Calculated properties

## KZn(HPO4)(H2PO4)·H2O (P-1)
r2SCAN+rVV10 results
crystallographic density Dx: 2.68 g/cc
E_hull (compound itself excluded from the hull): 2 meV per atom
cohesive energy Ec: 4.45 eV atom⁻¹

## Hf4Bi3Te (P-6m2)
r2SCAN+rVV10 results
volume: 25.9 A^3/atom

## HgCu2GeSeS3 (Cm)
r2SCAN+rVV10 results
volume: 20.4 A^3/atom

## ZnCa3O4 (P4/mmm)
r2SCAN+rVV10 results
crystallographic density Dx: 4.08 g/cc
E_hull (compound itself excluded from the hull): 77 meV per atom
cohesive energy Ec: 5.26 eV atom⁻¹

## Bi3InBa2 (Pnma)
r2SCAN results
volume: 38.0 A^3/atom

## kotoite (Mg3B2O6)
r2SCAN results
volume: 9.3 A^3/atom
experiment: volume = 9.29 Å³/atom (diffraction)

## Sn2Mg5K (R-3m)
r2SCAN results
formation energy from the elements: -0.16 eV atom⁻¹

## C2SO4F4 (P21/c)
evGW0 from r2SCAN results
evGW0 direct band gap: 11.98 eV

## ZrDySb (I4/mmm)
r2SCAN results
crystallographic density Dx: 8.24 g/cc
E_hull (compound itself excluded from the hull): -10 meV per atom
DOS at EF: 0.91 per eV per atom

## Ga3Te2S2 (C2/m)
r2SCAN+rVV10 results
magnetic moment per atom: 0.00 μ_B/atom

## normal spinel Al2MgO4
HSE06 results
ε(0): 8.0
experiment: static permittivity = 8.4 (spinel)

## CoLa2(20-1) (C2/m)
RPBE results
remark: on (20−1), next to La
RPBE energy of H2 fragments coadsorbed on neighboring sites: -1.00 eV